{"formula": "trigonal In4Al2AsSb5", "sg": "P3m1", "case": "+2% biaxial (0001) strain at constant perpendicular cell length", "xc": "DFT-HSE06", "calculated energy gap [eV]": 0.22}
{"formula": "tetragonal W2IrRu", "sg": "I4/mmm", "case": "in the W2IrCo lattice", "xc": "DFT-HSE06", "lowest zone-centre optic mode frequency (negative when imaginary) [1/cm]": 149.0}
{"formula": "3R-MoSe2", "case": "+2.4% biaxial (0001) strain at constant perpendicular cell length", "xc": "vdW-DF-cx", "energy difference ΔE with respect to the unstrained lattice [meV/atom]": 16.13, "mean biaxial stress (tension positive) [GPa]": 4.976}
{"formula": "cubic HfAgZn2", "sg": "Fm-3m", "xc": "DFT-PBEsol", "bulk modulus K [GPa]": 123}
{"formula": "rhombohedral Ba2SrMn2O8", "sg": "R-3m", "xc": "DFT-HSE06", "a-axis lattice constant [Å]": 5.686, "cell parameter along the c axis [Å]": 21.06, "volumetric mass density [g cm⁻³]": 5.071, "mean nearest-neighbor separation [Å]": 1.877, "min. Ba–1NN distance [Å]": 2.522, "longest Ba bond length in the first coordination shell [Å]": 2.914}
{"formula": "orthorhombic Li2MgBr4", "sg": "Cmmm", "case": "+1.5% shear deformation between [100] and [001]", "xc": "MACE-MPA-0 (machine-learned potential)", "remark": "without LO-TO splitting", "ω_max(Γ) [1/cm]": 329}
{"formula": "rhombohedral SnHg3ZnS5", "sg": "R3m", "xc": "DFT-r2SCAN", "volumetric mass density [g cm⁻³]": 6.061, "mean nearest-neighbor separation [Å]": 2.512, "a-axis lattice constant [Å]": 4.091, "cell parameter along the c axis [Å]": 53.66, "⟨d_NN⟩ (Sn site, 4-fold coordination) [Å]": 2.807}
{"formula": "Ag2SnF6", "sg": "P-31m", "xc": "AM05", "remark": "doubtful", "hole effective mass m_h* harmonically averaged over directions [m_0]": 2.650}
{"formula": "tetragonal TiWC", "sg": "I41md", "xc": "DFT-HSE06", "calculated energy gap [eV]": 0.00}
{"formula": "rhombohedral SrScInSnO6", "sg": "R3", "xc": "MACE-MPA-0 (machine-learned potential)", "lowest zone-centre optic mode frequency (negative when imaginary) [1/cm]": 116.8}
{"formula": "tetragonal Ba2Ag2SeTeBr2", "sg": "P4mm", "xc": "DFT-r2SCAN", "lowest zone-centre optic mode frequency (negative when imaginary) [1/cm]": 11.53}
{"formula": "orthorhombic Zr3MoSi2", "sg": "Fmm2", "xc": "DFT (LDA)", "remark": "doubtful: it includes the strain energy of another functional's geometry", "heat of formation [eV/atom]": -0.69}
{"formula": "rhombohedral Ga5N2As3", "sg": "R3m", "xc": "DFT-r2SCAN", "density of electronic states g(E) within roughly 0.2 eV on either side of the Fermi level [states/eV per atom]": 0.086}
{"formula": "tetragonal MnPtAg", "sg": "I4mm", "xc": "MACE-MPA-0 (machine-learned potential)", "atomic volume [Å^3/atom]": 16.4}
{"formula": "tetragonal Al5P4As", "sg": "I-4", "xc": "DFT-r2SCAN", "atomic volume [Å^3/atom]": 20.9}
{"formula": "trigonal V2O", "sg": "P-3m1", "xc": "DFT-r2SCAN", "remark": "without LO-TO splitting", "ω_max(Γ) [1/cm]": 498}
{"formula": "scheelite-type SrMoO4", "sg": "I41/a", "xc": "PET-OMAD-S (machine-learned potential)", "bulk modulus K [GPa]": 69, "expt.": "bulk modulus 73 GPa"}
{"formula": "hexagonal RhZn2Al6", "sg": "P-62m", "xc": "MACE-MPA-0 (machine-learned potential)", "bulk modulus K [GPa]": 87}
{"formula": "cubic PdTl2Br6", "sg": "Fm-3m", "xc": "DFT-HSE06", "remark": "doubtful", "hole effective mass m_h* harmonically averaged over directions [m_0]": 1.218}
{"formula": "triclinic K2SnSe3", "sg": "P-1", "xc": "DFT-HSE06", "calculated E_g (direct) [eV]": 2.658}
{"formula": "tetragonal TiPt6Pd", "sg": "P4/mmm", "case": "under 15 GPa", "xc": "DFT-r2SCAN", "a-axis lattice constant [Å]": 5.458, "cell parameter along the c axis [Å]": 3.847, "volumetric mass density [g cm⁻³]": 19.20, "mean nearest-neighbor separation [Å]": 2.704, "min. Pt–1NN distance [Å]": 2.687, "longest Pt bond length in the first coordination shell [Å]": 2.771}
{"formula": "tetragonal In2Al2SbAs3", "sg": "P-4m2", "xc": "BEEF-vdW", "remark": "without LO-TO splitting", "ω_max(Γ) [1/cm]": 338}
{"formula": "tetragonal CsRbGa2O4", "sg": "I-4", "xc": "AM05", "average ε_∞": 3.377, "static refractive index n(0) averaged over directions": 1.838, "extraordinary minus ordinary refractive index": -0.022}
{"formula": "rhombohedral CaS", "sg": "R3m", "xc": "DFT-HSE06", "calculated E_g (direct) [eV]": 4.316, "expt.": "CaS (Fm-3m): smallest direct gap 5.34 eV"}
{"formula": "ecandrewsite (ZnTiO3)", "case": "+2.25% [0001] uniaxial strain, lateral dimensions fixed", "xc": "DFT-r2SCAN", "lowest zone-centre optic mode frequency (negative when imaginary) [1/cm]": 126.5, "average ε_∞": 5.276, "static refractive index n(0) averaged over directions": 2.297, "extraordinary minus ordinary refractive index": -0.210}
{"formula": "As4Se3", "sg": "R-3m", "xc": "vdW-DF3-opt1", "atomic volume [Å^3/atom]": 22.4}
{"formula": "tetragonal Ti2Pt2NiCuZn2", "sg": "P-4m2", "xc": "DFT-r2SCAN", "atomic volume [Å^3/atom]": 13.9}
{"formula": "rhombohedral WTeO6", "sg": "R-3", "xc": "DFT-r2SCAN", "remark": "doubtful: two programs disagree under PBEsol", "static k value": 34.3}
{"formula": "rhombohedral Ti2Ru3Sb2", "sg": "R3m", "xc": "PET-MAD-S 1.6 (machine-learned potential)", "remark": "without LO-TO splitting", "ω_max(Γ) [1/cm]": 272}
{"formula": "monoclinic Y2BiSbTe6", "sg": "Pm", "xc": "DD-RSH-CAM+SOC", "calculated energy gap [eV]": 0.51}
{"formula": "LiNbO3-type ZnSnO3", "sg": "R3c", "case": "uniaxially strained by +3% along [1-100]", "xc": "GLLB-SC", "calculated energy gap [eV]": 3.05, "expt.": "unstrained ZnSnO3 (R3c): band gap 3.4 eV"}
{"formula": "Al2B3P4Sb", "sg": "R3m", "xc": "DFT-r2SCAN", "effective mass of electrons [m_0]": 0.35}